At the DFT (PBEsol) level, ordered Sc0.5Al0.5N (space group No. 123) (remark: doubtful: it includes the strain energy of another functional's geometry) shows an energy of formation of -1.56 eV per atom. According to DFT (PBEsol), CoPtSi4 (space group No. 166) has an energy of formation of -0.56 eV per atom. At the PET-OMAD-S (machine-learned potential) level, NbV2Si6 (space group No. 21) shows a shear modulus (Hill average) of 128.4 GPa and a Young's modulus (Hill average) of 308.1 GPa. According to DFT-LDA, the (100) surface of lautite (CuAsS) (space group Pnma) (11.2 Å film) has a surface energy of 0.62 J/m². According to DFT (PBE), a (11-20)-oriented surface of ordered Sn0.25Si0.75 (space group No. 156) (H-terminated 4.0 Å slab) has an electron affinity of 2.71 eV. At the DFT (PBE) level, a (11-20)-oriented surface of CoAg (space group No. 187) (thickness t = 8.1 Å) shows a net moment of 0.90 μB per atom. According to DFT (PBEsol), ordered Hf0.5Ti0.5C (space group No. 123) has a bulk modulus of 249 GPa. At the DFT (PBEsol) level, the (100) surface of In3PAs2 (space group Imm2) (6.4 Å film) shows an ionization potential of 5.01 eV. At the DFT (PBEsol) level, a (11-20)-oriented surface of NaBiTe2 (space group No. 160) (thickness t = 10.5 Å) shows a surface energy of 0.04 J/m². At the HSE06@PBE level, a (110)-oriented surface of zinc-blende boron monoarsenide (thickness t = 15.3 Å) shows an electron affinity of 4.36 eV. According to PBE0, a neutral oxygen vacancy in cadmium hafnate (space group No. 161) (supercell of 70 atoms) has a calculated widest gap near the Fermi level of 3.030 eV and a calculated gap between filled and empty levels of 3.030 eV. At the DFT (PBEsol) level, L12 Pd3Au (remark: doubtful) shows a density of states within about 0.4 eV of the Fermi level of 1.151 states/eV per atom. According to r2SCAN meta-GGA, a (010)-oriented surface of ordered In0.25Ga0.5Al0.25P (space group No. 8) (thickness t = 9.8 Å) has a surface energy of 0.76 J/m². At the PBE+D3(BJ) level, a neutral zinc interstitial in ordered Cd0.5Zn0.5O (space group No. 115) (32-site supercell, all Δμ = 0 relative to the elemental phases) (remark: doubtful: it includes the strain energy of another functional's geometry) shows a defect formation energy of 2.37 eV. According to r2SCAN meta-GGA, Pt5Ga3 (space group Cmmm) has a lattice constant a of 7.510 Å, a lattice constant b of 8.005 Å and a lattice constant c of 3.967 Å. In experiments on it, a = 7.44, b = 8.031, c = 3.948 Å (diffraction, on the paper's own axes). At the PET-OMAD-S (machine-learned potential) level, the (100) surface of orthorhombic OsB2 (space group Pmmn) (5.7 Å film) shows a surface energy of 2.68 J/m². At the r2SCAN meta-GGA level, a sulfur atom occupying an arsenic lattice site in ordered NbAs0.5P0.5 (space group No. 44) (sublattice concentration 1/9) shows a substitution energy of -0.90 eV. According to r2SCAN meta-GGA, a (110) film of AuInSn2 (about 7 Å thick (on the ordered crystal's own axes), with Ag for the outermost In) (remark: doubtful) has a work function of 4.47 eV. At the PBE+D3(BJ) level, a free-standing 2D crystal of sodium tetrachlorobismuthate (space group No. 12) (2 layers thick) shows a cleavage energy of 0.18 J/m². According to r2SCAN meta-GGA, a (010)-oriented surface of ordered Mg0.25Cd0.25Zn0.5O (space group No. 38) (thickness t = 11.8 Å) has a work function of 5.42 eV. According to SCAN, a free-standing 2D crystal of ordered Sn0.5Ge0.5Se (space group No. 11) (3 layers thick) (remark: doubtful) has an ionization potential of 4.43 eV. According to DFT-LDA, a neutral hydrogen vacancy in Li4PH (space group No. 15) (supercell of 24 atoms) (remark: doubtful: the moment doesn't fit the electron count, so bands are partly filled on this k-mesh) has a calculated widest gap near the Fermi level of 0.308 eV and a calculated gap between filled and empty levels of 0.000 eV. At the DFT (PBEsol) level, a neutral titanium vacancy in pyrophanite (manganese metatitanate) (40-site supercell, all Δμ = 0 relative to the elemental phases) (remark: doubtful) shows a defect formation energy of 5.97 eV. At the DFT (PBEsol) level, Mg2BiSb3O12 (space group Cmm2) shows an energy of formation of -1.68 eV per atom. At the DFT-LDA level, NbSn2 (space group No. 70) (remark: doubtful: it includes the strain energy of another functional's geometry) shows an energy of formation of -0.15 eV per atom. At the DFT (PBEsol) level, a (11-20)-oriented surface of Cd2MgSeTe2 (space group No. 156) (thickness t = 6.8 Å) shows a calculated band gap of 1.67 eV. According to DFT (PBE), a (010)-oriented surface of Sc2Nb2AuAg (space group No. 8) (thickness t = 6.1 Å) has a mean distance to the nearest neighbour of 2.741 Å, a distance between the film's outermost nuclei of 4.626 Å and a shortest distance between two atoms of 2.455 Å. At the DFT (PBEsol) level, the (10-10) surface of hcp Y (space group P63/mmc) (12.5 Å film) shows a density of states within about 0.2 eV of the Fermi level of 1.877 states/eV per atom. According to HSE06 hybrid DFT, a carbon atom occupying a nitrogen lattice site in aluminium nitride (space group No. 225) (sublattice concentration 1/16) has a calculated widest gap near the Fermi level of 5.048 eV, a calculated gap between filled and empty levels of 0.000 eV, a net spin moment of the cell of 1 μB and a largest spin moment on one atom of 0.202 μB. As measured, undoped AlN (P63mc) has a band gap of 6.1 eV (direct). According to DFT (PBE), a (110)-oriented surface of cubic CsO4Cl (space group No. 216) (thickness t = 5.7 Å) (remark: doubtful: the cells may differ in a second way, such as a distortion that only some of them made, so their differences needn't come from the stated change) has an electron affinity of 1.70 eV. At the PBE+D3(BJ) level, a free-standing 2D crystal of ZnPTe3 (space group No. 12) (1L) shows a calculated smallest direct gap of 0.559 eV. According to PBE+D3, InGaAsSb (space group P3m1) has a density of states within about 0.2 eV of the Fermi level of 0.106 states/eV per atom.